Simulation summary

DFT-PBEsol run on Na3OCl in Pm-3m, P substituting for O, 12.5% P finished: lattice constant a = 4.601 Å, mean distance from the doped site to its 6 nearest neighbours = 2.516 Å, change in volume per atom = 8.173 %
DFT-r2SCAN run on WTi in P21/m finished: lattice constant a = 2.769 Å, lattice constant b = 4.488 Å, lattice constant c = 5.277 Å
DFT-r2SCAN run on SnSi5C6 in P3m1, nitrogen-for-carbon substitution (site 1 of 6), 16.7% N finished: lattice constant a = 3.157 Å, lattice constant c = 15.51 Å, mean distance from the doped site to its 4 nearest neighbours = 1.913 Å, change in volume per atom = -0.670 %
DFT-PBEsol run on Ti4WC5 in R-3m, silver-for-titanium substitution (site 2 of 2), 25% Ag finished: lattice constant a = 3.094 Å, mean distance from the doped site to its 6 nearest neighbours = 2.268 Å, change in volume per atom = 3.305 %
DFT-PBEsol run on Zn2MgTe3 in P3m1, arsenic-for-tellurium substitution (next to 4 Zn), 1 in 12 finished: lattice constant a = 4.317 Å, lattice constant c = 10.80 Å, mean distance from the doped site to its 4 nearest neighbours = 2.425 Å, change in volume per atom = -2.133 %
DFT (LDA) run on K3P in P63/mmc finished: lattice constant a = 5.490 Å, lattice constant c = 9.704 Å [experiment: a = 5.69, c = 10.05 Å (Na3As type)]
DFT-r2SCAN run on cotunnite-type CaH2, scandium-for-calcium substitution, 1 in 8 finished: lattice constant a = 5.797 Å, lattice constant b = 3.528 Å, lattice constant c = 6.674 Å, mean distance from the doped site to its 9 nearest neighbours = 2.196 Å, change in volume per atom = -3.913 %
DFT-r2SCAN run on CdMg3F8 in C2/m finished: lattice constant a = 9.306 Å, lattice constant b = 6.342 Å, lattice constant c = 4.794 Å, β of the conventional cell = 90.84 °
DFT-r2SCAN run on Nb2Si3C5 in Imm2, boron-for-carbon substitution (site 3 of 3), 4% B finished: lattice constant a = 3.152 Å, lattice constant b = 16.22 Å, lattice constant c = 4.671 Å, mean distance from the doped site to its 4 nearest neighbours = 2.088 Å, change in volume per atom = 0.502 %
DFT-PBEsol run on NbAs in I41md finished: lattice constant a = 3.438 Å, lattice constant c = 11.59 Å, density = 8.133 g/cm³, mean distance to the nearest neighbour = 2.602 Å, shortest distance between two atoms = 2.602 Å [experiment: a = 3.452, c = 11.68 Å (NbAs type), density 7.93 g/cm³ (tetragonal)]
DFT-PBEsol run on TiSnO4 in Cmmm finished: lattice constant a = 6.633 Å, lattice constant b = 6.652 Å, lattice constant c = 3.071 Å, density = 5.651 g/cm³, mean distance to the nearest neighbour = 1.980 Å, shortest distance between two atoms = 1.963 Å
DFT-PBE run on ZnMgSi2N4 in P21 finished: lattice constant a = 5.291 Å, lattice constant b = 5.059 Å, lattice constant c = 6.397 Å
DFT-PBE run on SnPbSSe in Pmm2 finished: lattice constant a = 4.238 Å, lattice constant b = 6.033 Å, lattice constant c = 4.421 Å
DFT-PBEsol run on AlGaP2 in P3m1 finished: lattice constant a = 3.848 Å, lattice constant c = 6.333 Å
DFT-PBE run on TaHfC2 in R-3m, tungsten-for-tantalum substitution, 14.3% W finished: lattice constant a = 3.209 Å, lattice constant c = 15.80 Å, mean distance from the doped site to its 6 nearest neighbours = 2.236 Å, change in volume per atom = -0.583 %
r2SCAN+D3(BJ) run on MoWS2Se2 in P-6m2, iron-for-molybdenum substitution, 11.1% Fe finished: lattice constant a = 3.239 Å, lattice constant c = 12.62 Å, mean distance from the doped site to its 6 nearest neighbours = 2.321 Å, change in volume per atom = -0.197 %
DFT-PBE run on NiRb2Te2 in C2/m finished: lattice constant a = 9.059 Å, lattice constant b = 10.91 Å, lattice constant c = 3.911 Å
DFT-PBE run on NiCo2Si6 in I4/mmm finished: lattice constant a = 3.800 Å, lattice constant c = 16.13 Å, density = 4.922 g/cm³, mean distance to the nearest neighbour = 2.313 Å, shortest distance between two atoms = 2.301 Å
DFT-r2SCAN run on Nb2TaN3 in Pmn21 finished: lattice constant a = 2.948 Å, lattice constant b = 8.643 Å, lattice constant c = 5.108 Å
DFT-PBE run on NiPtSi2 in Pmc21 finished: lattice constant a = 3.475 Å, lattice constant b = 5.861 Å, lattice constant c = 5.409 Å, density = 9.344 g/cm³, mean distance to the nearest neighbour = 2.338 Å, shortest distance between two atoms = 2.317 Å
DFT (LDA) run on BaCO3 in Pnma finished: lattice constant a = 6.160 Å, lattice constant b = 5.254 Å, lattice constant c = 8.854 Å, density = 4.574 g/cm³, mean distance to the nearest neighbour = 1.566 Å, shortest distance between two atoms = 1.287 Å [experiment: a = 6.436, b = 5.31, c = 8.912 Å (298 K, diffraction, on the paper's own axes), density 4.2865 g/cm³ (witherite)]
PBE+D3(BJ) run on Sn3GeS2Se6 in P-3m1 finished: lattice constant a = 3.742 Å, lattice constant c = 23.70 Å
DFT-r2SCAN run on InGa5N6 in R3 finished: lattice constant a = 5.629 Å, lattice constant c = 15.83 Å
DFT-PBEsol run on In4CN3 in Pm-3m, phosphorus-for-carbon substitution, 1 in 4 finished: lattice constant a = 4.728 Å, mean distance from the doped site to its 6 nearest neighbours = 2.514 Å, change in volume per atom = 3.182 %